Calculations on Na3PSe2S2 in Fmm2 with r2SCAN+rVV10 yield a total magnetic moment per atom of 0.00 μB per atom.
Calculations on CsAu3 in R-3m (wavelength: 633, thickness: 10) with PBEsol, from the optical spectrum yield a Drude plasma energy ħω_p of 6.08 eV.
With HSE06, we obtain for RbAcO2 in R-3m a calculated lowest direct bandgap of 4.63 eV, a mass density of 6.70 g cm⁻³ and a formation energy ΔEcp relative to the most competing phases of -105 meV atom⁻¹.
Calculations on tetragonal double perovskite Sr2CdWO6 in I4/m with a calculation of effective masses (r2SCAN on HSE06's structure, without spin-orbit coupling) yield an average hole effective mass (r2SCAN) of 3.82 m0, an electron effective mass for density of states calculations of 5.10 m0, an electron effective mass in the lightest direction of 2.46 m0, a largest principal value of the conduction-band effective mass tensor of 3.70 m0, an energy of the next band above the CBM at the same k-point, relative to the CBM of 0.19 eV and a density of states effective mass of holes mdh of 9.20 m0.
With r2SCAN, we obtain for Li2GeP2 in Fdd2 a pressure dependence of the mean index of refraction d⟨n⟩/dP of 4.23 10⁻³ per GPa, a stress-optical constant C_max of 43.07 per TPa, a largest longitudinal-mode acousto-optic figure of merit of 8.58 10⁻¹⁵ s³/kg and a highest value of the Brillouin figure n⁷p²/(ρv) of 514.1 10⁻⁹ m² s/kg.
With r2SCAN, we obtain for Cs2AgClF8 in Immm an ε∞ (r2SCAN) of 2.58.
Calculations on YFe2H in C2/m with r2SCAN yield a total magnetic moment per atom of 0.97 μB per atom.
Calculations on Rb2GeIBr3 in Cm with HSE06 yield a calculated lowest direct bandgap of 1.71 eV.
Calculations on CaPt2Al2 in I4/mmm with r2SCAN yield a mass density of 8.59 g cm⁻³, a formation energy ΔEcp relative to the most competing phases of -23 meV atom⁻¹, an E_coh per atom of 5.23 eV/atom and a density of states at the Fermi level of 0.39 per eV per atom.
With HSE06, we obtain for W3O6(BO3)2 in P1 a calculated lowest direct bandgap of 3.70 eV.
Calculations on Ba3Ge2SiO9 in C2/c with r2SCAN+rVV10 yield an enthalpy of formation of -2.79 eV/atom.
Calculations on Pd2Hg in I4/mmm with r2SCAN yield a total magnetic moment per atom of 0.00 μB per atom.
With r2SCAN, we obtain for CaLuBe2B2 in P-6m2 an enthalpy of formation of -0.06 eV/atom.
Calculations on TlIn2Cl3 in Cmcm with vdW-DF-cx yield an average volume per atom of 28.5 A^3/atom.
With HSE06, we obtain for aluminum oxide iodide in Pmmn a calculated lowest direct bandgap of 3.09 eV.
With r2SCAN+rVV10, we obtain for RbSnCl3 in P21/m an ω_max(Γ) without LO-TO splitting of 296 cm^-1, a Raman shift of the strongest line from 120 to 400 cm⁻¹ of 196 cm^-1, a Raman scattering efficiency of the strongest peak in the 120–400 cm⁻¹ range of 1219.7 10⁻⁹ per cm and steradian, a total Raman efficiency S_tot in the 120–400 cm⁻¹ window without LO lines of 1616.2 10⁻⁹ per cm and steradian and a fraction of the full spectrum's integrated Raman intensity due to the strongest line from 120 to 400 cm⁻¹ of 63 %.
Calculations on BaTl3 in P63/mmc with r2SCAN yield a mass density of 9.31 g cm⁻³, a formation energy ΔEcp relative to the most competing phases of 6 meV atom⁻¹, an E_coh per atom of 2.46 eV/atom and a density of states at the Fermi level of 0.48 per eV per atom.
Calculations on Dy4B7N7Cl12 in P3 with r2SCAN+rVV10 yield an enthalpy of formation of -2.08 eV/atom.
With r2SCAN, we obtain for MgAg6In in Fm-3m a mass density of 9.11 g cm⁻³, a formation energy ΔEcp relative to the most competing phases of 9 meV atom⁻¹, an E_coh per atom of 2.75 eV/atom and a density of states at the Fermi level of 0.29 per eV per atom.
With r2SCAN+rVV10, we obtain for C5H4 in C2/m an enthalpy of formation of -0.07 eV/atom.
Calculations on YNi2In in Fm-3m with a learned potential, harmonic, on a structure that the potential relaxed and DFT didn't yield a lowest Γ-point optical phonon frequency from a machine-learned potential (negative if imaginary) of 111 cm^-1, a MLIP highest zone-center phonon frequency without the non-analytical correction of 207 cm^-1, a minimum phonon frequency over cell-doubling q-points with a machine-learned interatomic potential (negative values denote imaginary frequencies) of 70 cm^-1, a wavenumber of the largest imaginary mode from a machine-learned force field (written as negative, 0 if absent) of 0 cm^-1, a phonon ω_max (MLIP) of 207 cm^-1 and a ⟨ωph⟩ (ML potential) of 135 cm^-1.
Calculations on Li2InGa2 in R-3m with PBE yield a total magnetic moment per atom of 0.00 μB per atom.
With HSE06, we obtain for beta-Zn2P2O7 in C2/m an enthalpy of formation of -2.10 eV/atom. Experimentally, Zn2P2O7 (C2/c) has a formation enthalpy of -600 kcal/mol (single crystal, 298.15 K).
Calculations on Cs3AuCN2 in Pmmm with r2SCAN+rVV10 yield an enthalpy of formation of -0.51 eV/atom.
With r2SCAN+rVV10, we obtain for Na2NbWO5N in Pc a static dielectric constant κ of 51.7.
With r2SCAN, we obtain for Ca2IrH5 in I4mm an enthalpy of formation of -0.72 eV/atom.
Calculations on NaBaBi in P-62m with r2SCAN+rVV10 yield an electron effective mass m* of 0.13 m0.
With r2SCAN+rVV10, we obtain for SrZn2Sb2 in P-3m1 a width of the spectral range with hyperbolic behavior of 0.00 eV, a C* (CIE L*C*h) of 3, a lightness index L* of 73, an a* value of -1, a color coordinate b* of -3 and an α_sol (flat surface) of 59 %.
With G0W0 with spin-orbit coupling, we obtain for NaBa2NH2 in P-3m1 a calculated bandgap energy of 2.27 eV.
Calculations on lithium zinc phosphide in P63mc with r2SCAN+rVV10 yield an enthalpy of formation of -0.61 eV/atom.
With r2SCAN, we obtain for half-Heusler TaIrGe a mass density of 13.82 g cm⁻³, a formation energy ΔEcp relative to the most competing phases of -194 meV atom⁻¹ and an E_coh per atom of 6.99 eV/atom.
Calculations on lithium zinc nitride in F-43m with DD-RSH-CAM with spin-orbit coupling yield a calculated bandgap energy of 2.14 eV. Experimentally, it has a band gap of 1.98 eV (photoacoustic spectroscopy).